DFT results

Calculations on tetragonal CoFeNi2 intermetallic in P4mm with MACE-MPA-0 (machine-learned potential) yield an elastic stiffness c44 of 119.8 GPa, a Poisson's ratio (Hill) of 0.308, a vL (polycrystal) of 5.796 km s⁻¹, a transverse sound velocity vt of the polycrystalline aggregate of 3.054 km s⁻¹ and a θD from elastic constants of 454.2 K.

In the lab, CsPbBr1.5Cl1.5 (alloy, Pnma) shows a band gap of 2.72 eV. With PBEsol, we obtain for Cs2Pb2Cl3Br3 in Pmmm a computed Eg of 1.51 eV.

Experimentally, AlN (P63mc) has a band gap of 6.2 eV (2H, 300 K). With PBE+D3, we obtain for wurtzite AlN a computed smallest valence-to-conduction band gap at the same k-point of 4.253 eV.

With PET-MAD-S 1.6 (machine-learned potential), we obtain for monoclinic Nb3Mo5 intermetallic in C2/m a bulk modulus B of 155 GPa.

Calculations on orthorhombic V7WCN5 in Amm2 with SevenNet-l3i5 (machine-learned potential) yield a formation energy per atom of -0.79 eV atom⁻¹.

With PBE, we obtain for NiAs-type BaO in P6_3/mmc (-1% biaxial strain parallel to (0001)) a cell volume per atom of 20.6 Å3/atom.

Calculations on InGaAl2N4 in P3m1 (-1% biaxial strain in the (11-20) plane) with PBEsol yield a cell volume per atom of 11.7 Å3/atom.

Calculations on a nanosheet of lead bismuth telluride (PbBi2Te4) with PBEsol yield a conduction band minimum below the vacuum level of 4.44 eV.

Calculations on monoclinic cadmium aluminum gallium sulfide (CdAlGaS4) in P2 (+2% axial strain along [100] at fixed cross-section) with PBE yield an average distance from each atom to its closest neighbor of 2.333 angstrom, a minimum first-shell distance around Cd of 2.580 angstrom and a first-shell Cd bond distance (max.) of 2.584 angstrom.

Calculations on cubic cesium molybdenum hydride (CsMoH3) in Pm-3m with PBEsol yield a formation energy per atom of 0.45 eV atom⁻¹.

With PBE, we obtain for Nb8Al2C3N3 in P-3m1 (+2.25% uniaxial strain along [0001], other dimensions held) an average distance from each atom to its closest neighbor of 2.284 angstrom, a minimum first-shell distance around Nb of 2.152 angstrom and a first-shell Nb bond distance (max.) of 2.283 angstrom.

Calculations on orthorhombic GeF2 in P2_12_12_1 (-4.5% biaxial strain parallel to (100)) with GLLB-SC yield a hole effective mass (harmonic mean over directions) of 1.698 m0.

In the lab, unstrained TiO2 (anatase, I41/amd) shows a band gap of 3.2 eV. With revPBE, we obtain for anatase TiO2 in I4_1/amd ([001] axis strained uniaxially by +1%) a computed Eg of 2.11 eV.

Calculations on rhombohedral NbMoCN in R3m with WC yield a cell volume per atom of 10.7 Å3/atom.

With PET-MAD-S 1.6 (machine-learned potential), we obtain for tetragonal lithium tin lead iodide (Li2SnPbI6) in P4/mmm (remark: without LO-TO splitting) a highest optical phonon frequency at Γ of 128 cm^-1.

Calculations on rhombohedral gold antimonide (Au5Sb) in R32 (+1.6% biaxial strain parallel to (0001)) with PBEsol yield a lattice constant a of 5.268 angstrom, a ρ_calc of 16.71 g/cm^3, an average distance from each atom to its closest neighbor of 2.859 angstrom, a minimum first-shell distance around Sb of 2.908 angstrom, a first-shell Sb bond distance (max.) of 3.042 angstrom and a perpendicular strain ε⊥ along the (0001) normal of -2.061 %.

Calculations on tetragonal lanthanum nickel scandium oxide (La2NiScO6) in P4/mmm with MACE-MPA-0 (machine-learned potential) yield a cell volume per atom of 12.5 Å3/atom.

With PET-MAD-S 1.6 (machine-learned potential), we obtain for Ga5AlAs6 in R3 a bulk modulus B of 66 GPa.

Calculations on rhombohedral RuPt intermetallic in R-3m with PBEsol yield a frequency of the lowest Γ-point optical mode (negative values denote imaginary frequencies) of 122.9 cm^-1.

Calculations on Ti2CuAl in Cmmm with PBEsol yield a near-Fermi-level density of states (DOS, window half-width ≈ 0.2 eV) of 1.047 states/eV per atom and an average Fermi velocity of 3.003 10⁵ m/s.

With PBEsol, we obtain for rhombohedral lithium niobium oxide (Li7NbO6) in R3 (-2% biaxial strain parallel to (0001)) a lattice constant a of 5.410 angstrom, a unit-cell edge length c of 14.75 angstrom, a ρ_calc of 3.164 g/cm^3, an average distance from each atom to its closest neighbor of 1.889 angstrom, a minimum first-shell distance around Nb of 1.981 angstrom and a first-shell Nb bond distance (max.) of 2.021 angstrom.

Measurements on unstrained ZnS (F-43m) find a volume of 19.09 Å³/atom (diffraction). Calculations on zinc-blende ZnS in F-43m (-2% uniaxial strain along [111]) with PET-MAD-S 1.6 (machine-learned potential) yield a cell volume per atom of 19.4 Å3/atom.

Calculations on orthorhombic titanium chromium nitride (TiCrN) in Cmmm with PBE yield a computed Eg of 0.00 eV.

In the lab, GaP (F-43m) shows a smallest direct gap of 2.78 eV (E0 end point of the alloy series). Calculations on rhombohedral gallium phosphide (GaP) in R-3m with PBE yield a computed smallest valence-to-conduction band gap at the same k-point of 1.328 eV.

Calculations on Na2ReSe4 in P-62m with PBE yield a cell volume per atom of 23.2 Å3/atom.

Calculations on hexagonal magnesium yttrium carbide (MgY2C2) in P-6m2 (using the MgSc2C2 cell parameters) with PBEsol yield a computed Eg of 0.00 eV.

With LDA (VWN), we obtain for cubic perovskite YAlO3 (pressurized to 5 GPa) a hole effective mass (harmonic mean over directions) of 0.728 m0.

With r2SCAN, we obtain for 1T-TiSe2 in P-3m1 (+1% biaxial strain in the (0001) plane) a near-Fermi-level density of states (DOS, window half-width ≈ 0.2 eV) of 0.226 states/eV per atom and an average Fermi velocity of 3.698 10⁵ m/s.

Experiment gives FeTe (P63/mmc) a volume of 17.67 Å³/atom (diffraction). Calculations on hexagonal FeTe in P6_3/mmc with SevenNet-0 (machine-learned potential) (remark: doubtful: it relaxed to a cell whose proportions differ from the given one's by over 8%) yield a cell volume per atom of 18.3 Å3/atom.

Calculations on Fe4ZnB4Si in Cmmm (spins ferromagnetic) with PBEsol yield a net magnetization of 0.47 μ_B/atom.

With rev-vdW-DF2, we obtain for tetragonal tin lead oxide (SnPb3O4) in I4mm (+1.2% biaxial strain parallel to (001)) an effective mass of electrons of 0.32 m0.

With RPBE, we obtain for monoclinic zirconium vanadium selenide (ZrVSe4) in Pc a net magnetization of 0.17 μ_B/atom.